First-principles data

Formula & Space group & Case & Theory & Remark & Result & measured \\
\hline
CaInGaTe$_{2}$S$_{2}$ & #1 & - & DFT (PBEsol) & - & enthalpy of formation -0.8 eV atom⁻¹ & - \\
zinc-blende GaAs & F-43m & +2.25% shear strain between [110] and [001] & PET-OMat-S (machine-learned potential) & without LO-TO splitting & highest-frequency Γ mode without LO–TO splitting 255 cm⁻¹ & unstrained GaAs (F-43m): highest zone-centre phonon 269 cm⁻¹ (far-infrared ellipsometry) \\
RbKLi$_{2}$Se$_{2}$ & #99 & - & r2SCAN meta-GGA & without LO-TO splitting & highest-frequency Γ mode without LO–TO splitting 365 cm⁻¹ & - \\
KAsF$_{4}$ & #5 & - & DD-RSH-CAM & - & theoretical band gap 9.4 eV & - \\
Pb$_{3}$CdSSe$_{3}$ & #44 & - & mTASK & - & theoretical E$_{g}$^dir 2.204 eV & - \\
MgB$_{2}$Se$_{4}$ & #87 & - & DFT (PBEsol) & - & bulk modulus 35 GPa & - \\
ReAlSn & I4mm & - & DFT (PBEsol) & doubtful: the gap is so narrow that the bands may be inverted & electron band mass 0.39 m0 & - \\
AuIrO2 & P63/mmc & on the lattice of AuAlO2 & HISS & - & lowest optical phonon frequency at Γ (imaginary shown as negative) 18.95 cm⁻¹ & - \\
CuNi$_{3}$ & #69 & - & DFT (PBEsol) & - & magnetic moment 0.4 μ_B/atom & - \\
Pb$_{3}$CdSTe$_{3}$ & #38 & - & HSE06 hybrid DFT & - & theoretical band gap 1.1 eV & - \\
Li$_{2}$InAlTe$_{4}$ & #82 & - & DFT (PBEsol) & - & ε$_{s}$ 9 & - \\
W$_{2}$IrNi & #123 & - & PET-OMat-S (machine-learned potential) & - & lowest optical phonon frequency at Γ (imaginary shown as negative) 111.7 cm⁻¹ & - \\
InGa2AlP4 & I-4 & - & r2SCAN meta-GGA & - & ε$_{s}$ 11 & - \\
Sc$_{2}$HfWO & #123 & - & CHGNet 0.3.0 (machine-learned potential) & - & bulk modulus 120 GPa & - \\
Rb$_{5}$AuI$_{4}$ & #139 & biaxially strained by +1.5% in the (001) plane & AM05 & - & ΔE vs. the undeformed cell 1.399 meV per atom; average in-plane stress (tensile positive) 0.300 GPa & - \\
bismuth indate & #161 & - & r2SCAN meta-GGA & - & lowest optical phonon frequency at Γ (imaginary shown as negative) 79.43 cm⁻¹; mean phonon thermal conductivity κ$_{ph}$ at a temperature of 300 K 4.222 W/m·K; 300 K lattice thermal conductivity (LTC) transverse to the c axis 4.104 W/m·K; lattice contribution to the c-axis thermal conductivity at 300 K 4.458 W/m·K; Tr(κ$_{L}$)/3 at 300 K with zero isotopic mass variance 4.223 W/m·K & - \\